| crystal | symmetry | system | method | remark | magnetic moment [μB per atom] | experiment |
|---|---|---|---|---|---|---|
| rhombohedral Ga<sub>3</sub>Co<sub>4</sub>Mn | R-3m, no. 166 | -1.2% equibiaxial strain in (0001) | r²SCAN+rVV10 | - | 0.7 | - |
| Ba2CrO4 | I4/mmm | - | DFT-PBEsol | - | 0.3 | - |
| monoclinic VTiS<sub>4</sub> | P2/m, no. 10 | - | DFT-r2SCAN | - | 0.2 | - |
| tetragonal AuNiRu<sub>4</sub> | P4/mmm, no. 123 | - | DFT-r2SCAN | doubtful | 0.2 | - |
| orthorhombic In<sub>9</sub>Mo<sub>2</sub>Nb | Fmmm, no. 69 | - | WC | - | 0.1 | - |
| rhombohedral ZrNiF<sub>6</sub> | R-3, no. 148 | - | DFT-HSE06 | - | 0.2 | - |
| InGa3VSb5 | R3m | - | DFT-r2SCAN | - | 0.2 | - |
| orthorhombic VPSe | Immm, no. 71 | - | DFT-HSE06 | - | 0.3 | - |
| Gd3RbK2S6 | C2/m | - | PBEsol+SOC | - | 1.7 | - |
| cubic AlMn<sub>2</sub>Mo | Fm-3m, no. 225 | - | AM05 | - | 0.3 | - |
| tetragonal MnBaGe | P4/nmm, no. 129 | - | PBEsol+SOC | - | 1.2 | - |
| tetragonal Pt<sub>2</sub>OsV | P4/mmm, no. 123 | - | DFT-r2SCAN | - | 0.1 | - |
| CsLiMnTe2 | I-4m2 | - | LAK | not the ground state | 1.0 | - |
| tetragonal ZnNi<sub>2</sub>V | P4/mmm, no. 123 | in the VRu<sub>2</sub>Zn lattice | DFT-HSE06 | - | 0.8 | - |
| tetragonal Cr<sub>3</sub>Sr<sub>2</sub>As<sub>2</sub>O<sub>2</sub> | I-4m2, no. 119 | - | LDA+U | - | 0.4 | - |
| monoclinic Co<sub>2</sub>IrLa | C2/m, no. 12 | - | DFT-PBEsol | doubtful: it relaxed to a cell whose proportions differ from the given one's by over 8% | 0.5 | - |
| Ta2Fe2Ir3Rh | Fmmm | - | AM05 | - | 0.4 | - |
| cubic CoNi | Pm-3m, no. 221 | - | r²SCAN+SOC | - | 1.3 | CoNi (alloy, Fm-3m): saturation moment per atom 1.235 μB (magnetic induction) |
| rhombohedral GdOF | R-3m, no. 166 | - | DFT-r2SCAN | - | 2.3 | - |
| hexagonal MoCoN<sub>2</sub> | P6<sub>3</sub>mc, no. 186 | - | WC | - | 0.6 | - |
| cubic Fe<sub>2</sub>Pt | Fm-3m, no. 225 | - | HSE12s | - | 2.7 | - |
| BaCrNiAs2 | I-4m2 | - | DFT-r2SCAN | doubtful | 0.4 | - |
| Ni2In-type CoMnGe | - | - | DFT-HSE06 | - | 1.6 | saturation moment per atom 0.9 μB (Ni2In type) |
| monoclinic V<sub>3</sub>Ba<sub>2</sub>O<sub>9</sub> | P2<sub>1</sub>, no. 4 | uniaxially strained by +0.75% along [001] | HSEsol | - | 0.1 | - |
| cubic BiNi<sub>2</sub> | Fd-3m, no. 227 | - | DFT-r2SCAN | - | 0.3 | - |
| trigonal Mn<sub>2</sub>SrAs<sub>2</sub> | P-3m1, no. 164 | - | DFT-PBEsol | not the ground state | 0.9 | - |
| CaFeOSe | P21 | - | DFT-PBEsol | - | 0.0 | - |
| monoclinic V<sub>2</sub>MgF<sub>6</sub> | C2/m, no. 12 | - | DFT-r2SCAN | not the ground state | 0.7 | - |
| TiV2MoO6 | R3 | -1.2% biaxial strain in the (11-20) plane | DFT-r2SCAN | doubtful | 0.2 | - |
| monoclinic CoSr<sub>3</sub>O<sub>6</sub> | C2/m, no. 12 | - | r²SCAN+rVV10 | - | 0.3 | - |
| NiPt | Pm-3m | on the lattice of NiAl | PBEsol+SOC | - | 0.0 | unstrained NiPt (disordered, Fm-3m): saturation moment per atom 0.25 μB (disordered, vibrating sample magnetometer) |
| CrS | P63/mmc | on the lattice of CrSe | r²SCAN+SOC | - | 2.0 | - |